First-principles data

crystal	space group	case	experiment	functional	remark	result
K4OCl2	I4/mmm, tetragonal	-	-	SevenNet-l3i5 (machine-learned potential)	-	shear modulus (Hill average) 9.01 GPa; Young's modulus (Hill average) 22.93 GPa; elastic constant C11 32.75 GPa; elastic constant C12 6.35 GPa; elastic constant C13 9.30 GPa; elastic constant C33 36.27 GPa
TaNb2Mo3	P4/mmm, tetragonal	-	-	r2SCAN	-	volume 16.7 Å³/atom
VIr2Rh	P4/mmm, tetragonal	+2% (110) biaxial strain	-	BEEF-vdW	-	density of states within about 0.2 eV of the Fermi level 0.618 states/eV per atom; mean Fermi velocity 4.467 10⁵ m/s; energy relative to the unstrained cell 20.91 meV/atom; mean in-plane stress, positive in tension 11.57 GPa
InBi	P4/nmm	+2.4% biaxial strain in the (001) plane, other dimensions held	-	WC	doubtful	density of states within about 0.2 eV of the Fermi level 0.319 states/eV per atom
MnGa	P213, cubic	at p = 5 GPa	-	LDA	-	density of states within about 0.2 eV of the Fermi level 1.009 states/eV per atom; spin polarisation near the Fermi level -24.84 %; largest spin moment on one atom 2.213 μB
scheelite-type LuVO4	I41/a	+1.5% shear strain between [100] and [001]	unstrained LuVO4 (I41/amd): band gap 3.87 eV (luminescence excitation spectra)	DD-RSH-CAM+SOC	-	calculated band gap 5.53 eV
Ba2SrCaS4	Cmmm	-	-	r2SCAN	doubtful	hole mass (harmonic mean over directions) 0.581 m_e
Ba2LaSbO6	Fm-3m, cubic	-	-	PET-OMat-S (machine-learned potential)	-	lowest optical phonon at the zone centre (negative if imaginary) -97.82 cm⁻¹
HfVS2Te2	P-6m2, hexagonal	-	-	SCAN	-	calculated band gap 0.00 eV
Sr2GeSe4	Ama2, orthorhombic	-1.5% (001) biaxial strain	Sr2GeSe4 (Ama2): a = 10.284, b = 10.543, c = 7.411 Å (diffraction, on the paper's own axes); unstrained Sr2GeSe4 (orthorhombic, Ama2): density 4.66 g/cm³ (calculated from lattice parameters)	r2SCAN	-	lattice constant a 10.21 Å; lattice constant b 10.50 Å; lattice constant c 7.538 Å; density 4.633 g/cm³; mean distance to the nearest neighbour 2.553 Å; shortest distance from Se to its first shell of neighbours 2.361 Å
BaMg2S3	P-3m1	-	-	PBEsol+D3(BJ)	-	mean electron effective mass 0.45 m_e
PbCd3SeS3	Cm, monoclinic	-	-	r2SCAN	doubtful	hole mass (harmonic mean over directions) 1.007 m_e